Q: What does r2SCAN+rVV10 give for orthorhombic potassium hexafluoroplatinate(IV) (Pnnm, No. 58)?
A: The volume is 14.2 Å^3/atom.
Experimentally, K2PtF6 (P-3m1) has a volume of 14.81 Å³/atom (diffraction).

Q: What does r2SCAN give for tetragonal Sn3Y7C2 (I4/mmm, No. 139)?
A: The E_f is -0.82 eV atom⁻¹.

Task: estimate the r2SCAN+rVV10 result for orthorhombic AlSrLi3S4 (I222, No. 23).
Answer: E_f -1.63 eV atom⁻¹

Q: What does r2SCAN+rVV10 give for orthorhombic GdSeCl (Pmmn, No. 59)?
A: The exfoliation energy is 14.0 meV/Å².